Computed values

Q: What does r²SCAN give for CaMgMoO$_6$Sr (space group F$\bar{4}$3m, No. 216)?
A: The average volume per atom is 12.0 A^3/atom.

Q: What does AM05 give for TiAl3 (space group P4/mmm)?
A: The average volume per atom is 16.1 A^3/atom.

Task: estimate the rMS-RPBEl result for GeO$_4$Si (space group Pnc2, No. 30).
Answer: average volume per atom 8.6 A^3/atom

Q: What does GGA-PBEsol give for PdTiZr (space group I4mm, No. 107)?
A: The average volume per atom is 17.5 A^3/atom.

Task: estimate the HSE result for Ba2SrIn (space group P4/mmm).
Answer: average volume per atom 50.8 A^3/atom

Q: What does LDA give for zinc-blende OZn (-0.8% uniaxial strain along [110])?
A: The average volume per atom is 11.5 A^3/atom.
When unstrained OZn (P63mc) is measured, the volume is 11.80 Å³/atom (diffraction).

Q: What does GGA-PBEsol give for O$_8$Ta$_2$W (space group Cm, No. 8) (+2.25% biaxial strain in the (001) plane)?
A: The average volume per atom is 14.3 A^3/atom.

Q: What does HSE give for Ge$_2$NbSn (space group Pmc2$_1$, No. 26)?
A: The average volume per atom is 19.4 A^3/atom.

Q: What does PET-MAD-S 1.6 (machine-learned potential) give for Cl$_4$Cs$_3$Fr$_3$H$_2$ (space group C2/m, No. 12)?
A: The average volume per atom is 40.3 A^3/atom.

Task: estimate the GGA-PBEsol result for BaSi2 (space group C2/m).
Answer: average volume per atom 24.5 A^3/atom
In experiments on BaSi2 (P-3m1), the volume is 25.20 Å³/atom (diffraction).

Q: What does AM05 give for AuBiCs$_2$ (space group Cmcm, No. 63)?
A: The average volume per atom is 44.4 A^3/atom.

Task: estimate the WC result for ScGaAl2N4 (space group P3m1) (at 3 GPa).
Answer: average volume per atom 11.5 A^3/atom

Task: estimate the r2SCAN-L result for Au$_6$NbS$_8$Ta (space group P$\bar{4}$m2, No. 115).
Answer: average volume per atom 26.7 A^3/atom

Q: What does HSE give for Zn2Hg2SeTe3 (space group Pmm2)?
A: The average volume per atom is 30.5 A^3/atom.

Q: What does PET-OMAD-S (machine-learned potential) give for AgAlSe$_3$SiTe (space group P1, No. 1)?
A: The average volume per atom is 25.3 A^3/atom.

Q: What does r²SCAN give for AlB$_4$Ta (space group P6/mmm, No. 191)?
A: The average volume per atom is 8.8 A^3/atom.

Q: What does r²SCAN give for O$_6$SbScSr$_2$ (space group C2/m, No. 12)?
A: The average volume per atom is 13.0 A^3/atom.

Task: estimate the r2SCAN+rVV10 result for CdCuO$_3$Zn (space group P$\bar{3}$m1, No. 164).
Answer: average volume per atom 10.5 A^3/atom

Q: What does MACE-MPA-0 (machine-learned potential) give for RbZnAuS2 (space group Cmme)?
A: The average volume per atom is 27.2 A^3/atom.

Task: estimate the SCAN+rVV10 result for MoPt$_3$ (space group I4/mmm, No. 139).
Answer: average volume per atom 14.7 A^3/atom

Task: estimate the r2SCAN+SOC result for RuW (space group Cmmm, No. 65).
Answer: average volume per atom 14.8 A^3/atom

Task: estimate the GGA-PBEsol result for CuGaSeTe (space group I2$_1$2$_1$2$_1$, No. 24) (+0.8% biaxial strain in the (100) plane).
Answer: average volume per atom 24.2 A^3/atom

Task: estimate the GGA-PBEsol result for LuO$_6$PSr$_2$ (space group Fm$\bar{3}$m, No. 225) (started as Fm-3m).
Answer: average volume per atom 11.6 A^3/atom

Task: estimate the r²SCAN result for AuTa (space group Cmmm, No. 65).
Answer: average volume per atom 17.3 A^3/atom

Task: estimate the TPSS result for Fr2AsCl5 (space group I4mm).
Answer: average volume per atom 39.5 A^3/atom

Q: What does HSE06+D3 give for AlPS$_4$ (space group I222, No. 23)?
A: The average volume per atom is 26.1 A^3/atom.
Experiment gives AlPS4 (P222) a volume of 23.99 Å³/atom (diffraction).

Task: estimate the HSE result for CaCo$_4$Ge$_4$Sr (space group Cmmm, No. 65).
Answer: average volume per atom 16.5 A^3/atom

Q: What does WC give for Al$_4$ScY (space group F$\bar{4}$3m, No. 216)?
A: The average volume per atom is 18.8 A^3/atom.

Q: What does GGA-PBEsol give for NbTa$_4$ (space group P$\bar{1}$, No. 2)?
A: The average volume per atom is 17.6 A^3/atom.

Q: What does r2SCAN+rVV10 give for GeO$_8$Si$_2$Sn (space group C2/m, No. 12)?
A: The average volume per atom is 9.1 A^3/atom.

Task: estimate the HSE result for N$_2$Sc$_3$ (space group P$\bar{3}$m1, No. 164) (+1% biaxial strain in the (0001) plane).
Answer: average volume per atom 14.3 A^3/atom

Q: What does PET-MAD-S 1.6 (machine-learned potential) give for AgKMgSSe (space group P$\bar{1}$, No. 2)?
A: The average volume per atom is 27.2 A^3/atom.